Simulation summary

According to DFT (r2SCAN), orthorhombic Sc2HfSe4 (Cmmm, no. 65) has a volume per atom of 22.5 Å³/atom.

At the DFT (r2SCAN) level, hexagonal SrNi6Ge4 (P-6m2, no. 187) shows a volume per atom of 13.9 Å³/atom.

According to hybrid DFT (HSE06), N-Nb2O5 has a volume per atom of 14.0 Å³/atom. In experiments on Nb2O5 (C2/c), the volume is 11.91 Å³/atom (diffraction).

At the DFT (r2SCAN) level, tetragonal Y5Sc4Ga4 (I4/m, no. 87) shows a volume per atom of 24.6 Å³/atom.